Simulation summary

We ran DFT (PBEsol) on K2PdC2 [P-3m1, No. 164] and found that its shear modulus (VRH average) is 16.70 GPa, its VRH-averaged elastic modulus E is 43.68 GPa, its C11 is 38.76 GPa, its C12 is 17.33 GPa and its C13 is 11.05 GPa.
We ran DFT (PBE) on RuCoNiSi6 [Imm2, No. 44] (-0.5% equibiaxial strain in (001)) and found that its average DOS within approximately ±0.2 eV of the Fermi level is 0.370 states/eV per atom, its strain energy is 0.570 meV/atom and its average of the two in-plane principal stresses (tension taken as positive) is -1.251 GPa.
When sederholmite (NiSe) (under 7.5 GPa pressure) is calculated with DFT-LDA, the average DOS within approximately ±0.2 eV of the Fermi level is 0.570 states/eV per atom and the average Fermi velocity is 4.478 10⁵ m/s.
When RuFeTe4 [P2/m, No. 10] is calculated with MACE-MPA-0 (machine-learned potential) (remark: without LO-TO splitting), the highest phonon wavenumber at q = 0 (without LO–TO splitting) is 241 1/cm.
When TiMo2 [P-3m1, No. 164] is calculated with DFT (PBE), the average DOS within approximately ±0.2 eV of the Fermi level is 1.084 states/eV per atom.
We ran DFT (PBEsol) on HfZr2TiO8 [I-42m, No. 121] (uniaxial [110] strain of +1%) and found that its orientationally averaged effective hole mass (harmonic average) is 1.604 m_e, its strain energy is -0.080 meV/atom and its uniaxial stress σ (positive in tension) is -0.136 GPa.
We ran r2SCAN meta-GGA on a freestanding sheet of WSSe (uniaxial ε = -0.75% along the shortest lattice translation) (remark: doubtful) and found that its VBM depth below vacuum is 5.23 eV.
We ran GFN1-xTB (tight binding) on BN [Fmm2, No. 42] (uniaxial [001] strain of -3%) and found that its volume per atom is 9.1 Å³ per atom. In the lab, unstrained BN (F-43m) shows a volume of 5.91 Å³/atom (diffraction).
We ran DFT (PBEsol) on K2HgAs [P6_3/mmc, No. 194] and found that its volume per atom is 30.8 Å³ per atom.
We ran r2SCAN meta-GGA on Y2AgGa [P4/mmm, No. 123] (under 6 GPa pressure) and found that its calculated Eg is 0.00 eV.
When HfSiSe [P4/nmm, No. 129] (+2% equibiaxial strain in (001)) is calculated with PBE+D3(BJ)-ATM+SOC (remark: doubtful), the strain energy is 10.33 meV/atom.
We ran PET-OMAD-S (machine-learned potential) on Pt2NiGe2 [Amm2, No. 38] (under 5 GPa pressure) and found that its volume per atom is 14.5 Å³ per atom.